DFT results

Task: estimate the PBEsol+U result for BaTi2O5 (C2) (-2.4% biaxial strain in the (100) plane).
Answer: calculated direct band gap 2.868 eV

Q: What does HSE06@PBE give for ferroelectric LiNbO3 (R3c) (+3% biaxial strain in the (0001) plane, other dimensions held)?
A: The calculated direct band gap is 5.348 eV.
When unstrained LiNbO3 (R3c) is measured, the smallest direct gap is 4.12 eV (optical absorption).

Task: estimate the HSE06@PBE result for YInGa$_{2}$O$_{6}$ (Cm, monoclinic).
Answer: calculated direct band gap 3.480 eV

Task: estimate the HSEsol result for a sheet of Bi2SeTe2.
Answer: calculated direct band gap 1.828 eV

Task: estimate the DFT-r2SCAN result for spinel CdAl$_{2}$Se$_{4}$.
Answer: calculated direct band gap 2.076 eV
Experiment gives CdAl2Se4 (I-4) a band gap of 3.08 eV (13 K, optical energy gap).

Task: estimate the PBEsol0 result for NaLaTi2O6 (P4/mmm).
Answer: calculated direct band gap 4.339 eV

Task: estimate the DFT-PBEsol result for HfSnS$_{2}$Se$_{2}$ (P3m1, trigonal) ((0001) in-plane biaxial strain of -4.5%) (remark: doubtful: the gap is so narrow that the bands may be crossed or inverted).
Answer: calculated direct band gap 0.999 eV

Task: estimate the PBE0@PBE result for Sb$_{2}$Se$_{3}$ (Pnma, orthorhombic).
Answer: calculated direct band gap 1.873 eV
In experiments on it, the smallest direct gap is 1.22 eV.